We ran PBEsol, Reuss's bound at 300 K on tetragonal Ru2LaP2 (I4/mmm) and found that its PBEsol-calculated K_Reuss at 300 K is 104 GPa. Experiment gives it a bulk modulus of 105 GPa (ThCr2Si2-type tetragonal (uncollapsed), single crystal, high-pressure single-crystal x-ray diffraction).

When zinc-blende SnS is calculated with r²SCAN+rVV10, the volume is 33.5 Å3/atom. In experiments on SnS (Pnma), the volume is 24.31 Å³/atom (diffraction).